With r²SCAN, we obtain for Al2PAs (Pmc21) (4 GPa) (remark: without LO-TO splitting) a highest zone-center phonon frequency of 454 cm-1.
With MACE-MPA-0 (machine-learned potential), we obtain for AgNi2VS4 (P-42m) (+2.4% [110] uniaxial strain, lateral dimensions fixed) (remark: without LO-TO splitting) a highest zone-center phonon frequency of 369 cm-1.
Calculations on CsKBr2 (R-3m) with PBEsol (remark: without LO-TO splitting) yield a highest zone-center phonon frequency of 116 cm-1.
Calculations on MgAgAl4 (C2/m) (+2.4% biaxial strain in the (001) plane, other dimensions held) with r²SCAN (remark: without LO-TO splitting) yield a highest zone-center phonon frequency of 293 cm-1.
Calculations on CoPdNi2 (R3m) (-1.2% biaxial strain in the (0001) plane) with EAM (force field) (remark: without LO-TO splitting) yield a highest zone-center phonon frequency of 291 cm-1.
With SevenNet-0 (machine-learned potential), we obtain for beryllium telluride (BeTe) (P42/mnm) (remark: without LO-TO splitting) a highest zone-center phonon frequency of 509 cm-1. When BeTe (F-43m) is measured, the highest zone-centre phonon is 461 cm⁻¹ (film, Raman scattering).
Calculations on Rb2HfClBr5 (I4mm) with PET-OMAD-S (machine-learned potential) (remark: without LO-TO splitting) yield a highest zone-center phonon frequency of 289 cm-1.
With HSE03, we obtain for BaHgAsH (P4/nmm) (-1.5% biaxial (001) strain at constant perpendicular cell length) (remark: doubtful: it relaxed to a cell whose proportions differ from the given one's by over 8%; without LO-TO splitting) a highest zone-center phonon frequency of 787 cm-1.
With PET-OMat-S (machine-learned potential), we obtain for Cu3AsS4 (P-43m) (ε_[110] = -1%, uniaxial) (remark: without LO-TO splitting) a highest zone-center phonon frequency of 312 cm-1.
Calculations on cubic Laves phase NbCr2 (+2.4% [110] uniaxial strain, lateral dimensions fixed) with r²SCAN (remark: without LO-TO splitting) yield a highest zone-center phonon frequency of 390 cm-1.
With HSE06, we obtain for chalcopyrite copper gallium diselenide ((100) biaxial strain, ε = +1%) (remark: without LO-TO splitting) a highest zone-center phonon frequency of 245 cm-1. Experiment gives unstrained CuGaSe2 (I-42d) a highest zone-centre phonon of 257 cm⁻¹ (polarised infrared reflectivity).
Calculations on In2Ga2AsSb3 (Pmm2) (+2% biaxial strain in the (100) plane) with PBEsol (remark: without LO-TO splitting) yield a highest zone-center phonon frequency of 215 cm-1.
Calculations on InAl2NAs2 (Cm) with PBEsol (remark: without LO-TO splitting) yield a highest zone-center phonon frequency of 629 cm-1.
With MACE-MPA-0 (machine-learned potential), we obtain for Fe4Pd5 (I4/mmm) (remark: without LO-TO splitting) a highest zone-center phonon frequency of 211 cm-1.
Calculations on NiPtAg2O4 (P2/m) with r²SCAN (remark: without LO-TO splitting) yield a highest zone-center phonon frequency of 675 cm-1.
With PBEsol, we obtain for Zr3PdPtNiAl3 (P-6) (remark: without LO-TO splitting) a highest zone-center phonon frequency of 311 cm-1.